{"formula": "Li2InBiTe4 (lithium indium bismuth telluride)", "sg": "P2/m", "xc": "DFT-HSE06", "calculated smallest direct gap [eV]": 0.696}
{"formula": "CaCoMnGe2 (calcium cobalt manganese germanide)", "sg": "I-4m2", "xc": "DFT (LDA)", "formation energy [eV per atom]": -0.44}
{"formula": "Ti-Ni-Cu compound TiNi4Cu", "sg": "F-43m", "xc": "LDA (VWN)", "remark": "doubtful", "density of states within about 0.2 eV of the Fermi level [states/eV per atom]": 0.630}
{"formula": "Ba2Zn2SiGa", "sg": "P-6m2", "xc": "DFT-r2SCAN", "resistivity times mean free path, ρλ (along c) [10⁻¹⁶ Ω m²]": 316.0}
{"formula": "10H-ZnS", "sg": "P63mc", "measured": "ZnS (F-43m): highest zone-centre phonon 278 cm⁻¹ (at 16 K, by Raman scattering)", "xc": "DFT-PBEsol", "remark": "without LO-TO splitting", "highest zone-center phonon frequency [cm⁻¹]": 339}
{"formula": "HfInSeS", "sg": "R3m", "xc": "DFT-r2SCAN", "volume [Å³ per atom]": 25.0}
{"formula": "SnSi2 (tin silicide)", "sg": "P2/m", "xc": "DFT-HSE06", "calculated smallest direct gap [eV]": 0.458}
{"formula": "Mg-Y-Pd-Ag compound MgYPdAg", "sg": "F-43m", "xc": "M06-SX", "density of states within about 0.2 eV of the Fermi level [states/eV per atom]": 0.536, "mean Fermi velocity [10⁵ m/s]": 8.092}
{"formula": "Pt3Ni2Au", "sg": "P4/mmm", "case": "at 5 GPa", "xc": "DFT-HSE06", "remark": "doubtful", "lowest optical phonon at the zone centre (negative if imaginary) [cm⁻¹]": -302.0}
{"formula": "SnBi2Te4", "sg": "R-3m", "xc": "r2SCAN+rVV10", "lowest optical phonon at the zone centre (negative if imaginary) [cm⁻¹]": 28.78}
{"formula": "Cr-Mn-Sn compound Cr3MnSn2", "sg": "P4mm", "xc": "PBEsol+DMFT", "largest lasting moment of a d shell in the paramagnet [μB]": 1.282, "largest instantaneous moment of a d shell [μB]": 2.328, "mass enhancement of the quasiparticles": 1.949}
{"formula": "LaSc2NO2", "sg": "P-3m1", "xc": "HISS", "volume [Å³ per atom]": 12.8}
{"formula": "Mg4ZnS2Te3", "sg": "R3m", "xc": "DFT-r2SCAN", "hole mass (harmonic mean over directions) [m_e]": 0.414}
{"formula": "magnesium metasilicate", "sg": "C2/m", "measured": "MgSiO3 (orthorhombic): Poisson's ratio 0.216 (single crystal, 298 K, Hill average from single-crystal elastic constants, Brillouin scattering); MgSiO3 (perovskite, Pnma): shear modulus 184.2 GPa (298 K, Voigt-Reuss-Hill average), longitudinal speed of sound 10.86 km/s (298 K, ultrasonic); MgSiO3 (phase not stated): Young's modulus 90 GPa (ceramic)", "xc": "DFT-PBEsol", "hole mass (harmonic mean over directions) [m_e]": 2.542, "shear modulus (Hill average) [GPa]": 84.70, "Young's modulus (Hill average) [GPa]": 210.6, "Poisson's ratio (Hill average)": 0.243, "longitudinal speed of sound in a polycrystal [km/s]": 8.662}
{"formula": "α-lead monoxide", "sg": "P4/nmm", "case": "-3% uniaxial strain along [001]", "xc": "DFT (LDA)", "energy relative to the unstrained cell [meV/atom]": 1.122, "uniaxial stress, positive in tension [GPa]": -0.659}
{"formula": "RhPd5", "sg": "P4/mmm", "case": "-2% biaxial strain in the (100) plane", "xc": "TM", "calculated band gap [eV]": 0.00}